compound & symmetry & system & functional & result \\
\hline
ScGeBi & Cmcm, #63 & - & r²SCAN & ΔHf -0.40 eV atom⁻¹ \\
LaFeSi2 (lanthanum iron silicide) & Cmcm, #63 & elements: metals & r²SCAN & ΔE for the lowest-energy site swap of two unlike atoms 1.41 eV \\
HfY2GeN2 & P63/mmc, #194 & - & r²SCAN & cell volume per atom 16.2 Å³ per atom \\
Hf3Cd2N2 & R-3m & - & r²SCAN & compression modulus 140 GPa \\
BaBe13 & P-6 & - & r²SCAN & magnetic moment per atom 0.00 Bohr magnetons per atom \\
V11IrTi5CrSr6O48 & P1, #1 & - & r²SCAN & cell volume per atom 14.2 Å³ per atom \\
wurtzite beryllium selenide & - & - & r²SCAN & ΔHf -0.93 eV atom⁻¹ \\
CsLi2AlAs2 & Ibam & - & r2SCAN+rVV10 & ρ 3.88 g cm⁻³; energy above the convex hull of competing phases -13 meV atom⁻¹; energy of cohesion 3.11 eV atom⁻¹ \\
Mg7PbAg16Ge8Se32 & P1, #1 & (010) facet & r²SCAN & γ_surf 0.37 J/m2 \\
Ag2Te3O8 & P-1, #2 & - & the study of doping limits (r2SCAN, against HSE06's band edges) & p-type pinning energy relative to the VBM 0.74 eV \\
α-NaFeO2-type HfSrN2 & - & - & HSE06 & cell volume per atom 14.2 Å³ per atom \\
Na2Th8C5N18 & R-3m, #166 & pH: 7 & a Pourbaix diagram (r2SCAN, with tabulated energies of ions and oxides) & Pourbaix decomposition energy at pH 7 and 1.23 V 3.17 eV atom⁻¹; proportion of atoms other than O and H forming aqueous or gaseous species at 1.23 V and pH 7 76 %; volume ratio of oxygen-containing solid products to the parent phase at pH 7 and 1.23 V 0.7 \\
Zn4Li3SbS8 & P-4, #81 & Cu_{i} & r²SCAN & change in total cell magnetisation on addition of one copper atom 0.00 μB \\
Ta16Ni3Si4 & P422 & - & r²SCAN & ρ 14.17 g cm⁻³; energy above the convex hull of competing phases 144 meV atom⁻¹; energy of cohesion 7.24 eV atom⁻¹; density of states at the Fermi level 0.89 per eV per atom \\
LuRh2Pb intermetallic & Fm-3m, #225 & (331) facet & PBEsol & γ_surf 1.27 J/m2 \\
CsGeSe2 & C2/m, #12 & - & r2SCAN+rVV10 & hole effective mass in the lightest direction 2.22 m0; highest hole effective mass in any crystal direction 10.64 m0; abs(Ev↑ − Ev↓) 0.00 eV; splitting between the top two valence bands at the VBM 0.24 eV \\
Ti5Ta2Ir2C6 (titanium tantalum iridium carbide) & R-3m, #166 & - & r²SCAN & compression modulus 272 GPa \\
Ti2GeTe2 & P-3c1, #165 & (0001) facet & r2SCAN+D4 & electron work function 5.07 eV \\
β′-molybdenum trioxide & - & - & r2SCAN+rVV10 & specific surface energy of the easiest face in its most favourable termination 0.46 J/m2 \\
Ti3Ga2B4 (titanium gallium boride) & P-6m2, #187 & - & r²SCAN & ΔHf -0.82 eV atom⁻¹ \\
MgCdBe2Te4 (magnesium cadmium beryllium telluride) & Pc, #7 & - & HSE06 & calculated Eg 2.82 eV \\
Mg3InN (magnesium indium nitride) & Pm-3m, #221 & - & r²SCAN & ρ 4.04 g cm⁻³; energy above the convex hull of competing phases 99 meV atom⁻¹; energy of cohesion 2.89 eV atom⁻¹; density of states at the Fermi level 0.26 per eV per atom \\
BaLaHf2N4 (barium lanthanum hafnium nitride) & P4/nmm, #129 & - & r²SCAN & ΔHf -1.61 eV atom⁻¹ \\
MgCu2SiSe3S & Cm, #8 & - & r²SCAN & cell volume per atom 21.0 Å³ per atom \\